First-principles data

[HSE06@PBE] wurtzite BP in P63mc, no. 186, at 2.5 GPa: calculated Eg^dir = 3.607 eV; vs expt.: BP (F-43m): smallest direct gap = 4.25 eV (film, photo- and electroreflectance)
[PET-OMat-S (machine-learned potential)] Ti3CN2 in Immm, no. 71 (remark: without LO-TO splitting): highest Γ-point phonon frequency = 651 cm^-1
[MACE-MPA-0 (machine-learned potential)] NiO in Fm-3m, no. 225, +2% biaxial strain in the (001) plane, other dimensions held (remark: not the ground state): total energy per atom referenced to zero strain = 11.09 meV per atom, avg. in-plane stress (+ = tension) = 8.971 GPa
[MACE-MPA-0 (machine-learned potential)] In2GaAlS6 in R3, no. 146: V/N = 20 Å^3/atom
[PET-OMAD-S (machine-learned potential)] Sc2InGaO6 in R3, no. 146, +3% uniaxial strain along [1-100], other dimensions held: total energy per atom referenced to zero strain = 9.058 meV per atom, σ (uniaxial, tension positive) = 8.371 GPa
[PET-MAD-S 1.6 (machine-learned potential)] MgZn2SeTe2 in P3m1, no. 156 (remark: without LO-TO splitting): highest Γ-point phonon frequency = 312 cm^-1
[PBEsol] CoCdB2 in Amm2, no. 38, at 7.5 GPa: V/N = 10 Å^3/atom
[PBE] ordered Ge0.5Si0.5O2 in Cmmm, no. 65, -1.5% biaxial strain in the (001) plane: total energy per atom referenced to zero strain = 5.020 meV per atom, avg. in-plane stress (+ = tension) = -6.225 GPa
[PBEsol] Sc2InY2N5 in Immm, at 6 GPa: V/N = 12 Å^3/atom
[r2SCAN] BaSrNbTiO6 in Pmmm, no. 47: V/N = 13 Å^3/atom
[HSEsol] Sr2ScNbO6 in Amm2, no. 38, +3% biaxial strain in the (010) plane: calculated Eg^dir = 3.272 eV
[r2SCAN] PdNb2Te6, free-standing 2D crystal, -0.75% biaxial strain in its plane: N(E) within ~0.2 eV of EF = 0.257 states/eV per atom, total energy per atom referenced to zero strain = 1.146 meV per atom, average in-plane stress (tensile positive) = -0.494 N/m